Simulation summary

rock-salt TeY
functional: DFT-r2SCAN
ΔE_f: -1.54 eV/atom

B2 ScAg [Pm-3m]
functional: DFT-PBEsol
electronic DOS in a window of about ±0.2 eV centered on the Fermi energy: 0.841 states/eV per atom
average electron speed at the Fermi level: 4.430 10⁵ m/s
Hill shear modulus: 30.72 GPa
E_Hill: 82.94 GPa
single-crystal elastic constant C11: 113.0 GPa
single-crystal elastic constant C12: 81.88 GPa

Ti3Co3GeSi2 [P-62m]
functional: DFT-r2SCAN
electronic DOS in a window of about ±0.2 eV centered on the Fermi energy: 0.595 states/eV per atom
degree of spin polarisation around E_F: 7.74 %
largest on-site spin moment: 0.543 Bohr magnetons

GeO6SnZn2 [#146], -2% biaxial strain in the (0001) plane
functional: PET-OMAD-S (machine-learned potential)
cell volume per atom: 10.4 Å^3/atom

As3HfSeZr [#99], +3% biaxial strain in the (110) plane, other dimensions held
functional: DFT-r2SCAN
electronic DOS in a window of about ±0.2 eV centered on the Fermi energy: 0.175 states/eV per atom

AgAsIIn [#160], -4.5% biaxial strain in the (11-20) plane, other dimensions held
functional: SevenNet-l3i5 (machine-learned potential)
E_strain: 34.89 meV/atom
mean biaxial stress (tension positive): -4.168 GPa

MoS2Se2W, atomically thin sheet, +1.6% biaxial strain in its plane
functional: PBE+rVV10L
remark: doubtful
CBM depth below vacuum: 3.99 eV

spinel N4Si3, +1% biaxial strain in the (001) plane
functional: HSE06@PBE
calculated E_g^dir: 4.470 eV
experiment: unstrained N4Si3 (cubic spinel, Fd-3m): band gap 4.8 eV (powder, soft X-ray absorption and emission spectroscopy)

AgCuS4Tl2 [#82]
functional: DFT-PBEsol
remark: doubtful
Hill shear modulus: 18.20 GPa
E_Hill: 49.75 GPa
single-crystal elastic constant C11: 74.19 GPa
single-crystal elastic constant C12: 56.01 GPa
single-crystal elastic constant C13: 55.35 GPa
single-crystal elastic constant C33: 78.18 GPa

NiSb3 [#204], -1% biaxial strain in the (110) plane
functional: MACE-MPA-0 (machine-learned potential)
cell volume per atom: 24.5 Å^3/atom

NbMoN2 [P-3m1]
functional: WC
electronic DOS in a window of about ±0.2 eV centered on the Fermi energy: 0.393 states/eV per atom
average electron speed at the Fermi level: 6.073 10⁵ m/s

Au [#225]
functional: DFT-PBEsol
cell volume per atom: 17.2 Å^3/atom
experiment: volume 16.88 Å³/atom (293 K, diffraction)

Br4CdHg [#115], -0.75% biaxial strain in the (001) plane
functional: PBE+D3(BJ)
average high-frequency dielectric constant: 4.299

HfN3Zr2 [#12], -1% uniaxial strain along [001]
functional: DFT-PBEsol
electronic DOS in a window of about ±0.4 eV centered on the Fermi energy: 0.317 states/eV per atom
E_strain: 1.283 meV/atom
uniaxial stress σ (positive in tension): -3.594 GPa

Ba3F16Mn4Sr [#8]
functional: PBE+U
ΔE_f: -3.58 eV/atom

rock-salt AgBr [Fm-3m], -1% biaxial strain in the (111) plane
functional: GFN1-xTB (tight binding)
remark: doubtful
m_h* (harmonic average over directions): 0.684 m_e
experiment: unstrained AgBr (Fm-3m): hole mass 1.11 m_e (weighted average)

PdCoGeSi [Pmn21]
functional: DFT-PBE
mass density: 7.829 g cm⁻³
mean NN distance: 2.378 Å
unit-cell parameter a: 3.307 Å
unit-cell edge length b: 5.583 Å
unit-cell parameter c: 6.114 Å
mean Co-site bond distance (CN = 9): 2.582 Å

GeLi2O6Te [#146], -1.5% biaxial strain in the (11-20) plane
functional: GLLB-SC
effective mass of electrons: 0.56 m_e

hexagonal La2O2S, -1.2% uniaxial strain along [0001]
functional: MACE-MPA-0 (machine-learned potential)
cell volume per atom: 19.8 Å^3/atom
experiment: unstrained La2O2S (P-3m1): volume 19.70 Å³/atom (diffraction)

GaInN2 [#166]
functional: DFT-PBEsol
remark: doubtful
average high-frequency dielectric constant: 9.614
long-wavelength index of refraction (isotropic average): 3.101

AlIn2P3 [#156]
functional: DFT-PBEsol
cell volume per atom: 23.7 Å^3/atom

HfO4V [#65]
functional: DFT-r2SCAN
largest on-site spin moment: 1.018 Bohr magnetons

InKS2 [#166], -0.75% biaxial strain in the (0001) plane
functional: DFT-PBEsol
remark: without LO-TO splitting
highest phonon wavenumber at q = 0 (without LO–TO splitting): 285 cm⁻¹

InGaTe3 [Cc], on the lattice of InSbTe3
functional: DFT-PBE
calculated energy band gap: 0.62 eV